DFT results

When Co1 Fe3 in No. 123 is calculated with PW91, the net magnetization is 2.23 μB/atom. Experimentally, Fe0.75Co0.25 (alloy, Im-3m) has a saturation moment per atom of 2.45 μB (magnetization).
We ran DFT-PBEsol on L10 PtFe in No. 123 (under biaxial strain of -4.5% in the (110) plane, other dimensions fixed) (remark: not the ground state) and found that its net magnetization is 0.00 μB/atom. Experiment gives unstrained PtFe (P4/mmm) a net moment of 1.7 μB/atom.